First-principles data

V3CAs (space group No. 63) | DFT-PBEsol | shear modulus μ: 86 GPa | E: 226 GPa
Sb2Se2S (space group No. 62) | r2SCAN+rVV10 | shear modulus μ: 14 GPa | E: 35 GPa
Sc2HfN3 (space group No. 164) | r2SCAN+rVV10 | shear modulus μ: 184 GPa | E: 439 GPa
Sr3CrN3 (space group No. 176) | DFT (r2SCAN) | shear modulus μ: 33 GPa | E: 83 GPa
HgBeS2 (space group I-42d) | DFT (r2SCAN) | shear modulus μ: 35 GPa | E: 91 GPa
Be2SeS (space group P-4m2) | DFT (r2SCAN) | shear modulus μ: 63 GPa | E: 153 GPa
CaZrO3 (space group No. 161) | DFT (r2SCAN) | shear modulus μ: 78 GPa | E: 200 GPa; vs experiment: CaZrO3 (Pnma): Young's modulus = 180 GPa (ceramic)
Mn6Co5Ga (space group No. 156) | DFT (r2SCAN) | shear modulus μ: 98 GPa | E: 241 GPa
ScMnSi (space group No. 189) | DFT (r2SCAN) | shear modulus μ: 75 GPa | E: 178 GPa
Sr8Y3Cu8MnNb4O32 (space group No. 1) | r2SCAN+U | shear modulus μ: 64 GPa | E: 165 GPa
CuGa (space group Pnma) | DFT (r2SCAN) | shear modulus μ: 45 GPa | E: 119 GPa
Ca3Pd6Sb5 (space group No. 59) | DFT (r2SCAN) | shear modulus μ: 28 GPa | E: 76 GPa
LiBC (space group P63/mmc) | DFT (r2SCAN) | shear modulus μ: 140 GPa | E: 324 GPa
Cs2Sn2O3 (space group No. 62) | r2SCAN+rVV10 | shear modulus μ: 11 GPa | E: 27 GPa
epsilon-FeSi (space group No. 198) | DFT (r2SCAN) | shear modulus μ: 135 GPa | E: 329 GPa; vs experiment: shear modulus = 116.5 GPa (ultrasonic interferometry with synchrotron X-rays), Young's modulus = 310 GPa
enargite Cu3AsS4 | DFT (r2SCAN) | shear modulus μ: 37 GPa | E: 96 GPa; vs experiment: Cu3AsS4 (phase not stated): shear modulus = 47.5 GPa (298 K, ultrasound), Young's modulus = 132 GPa (298 K)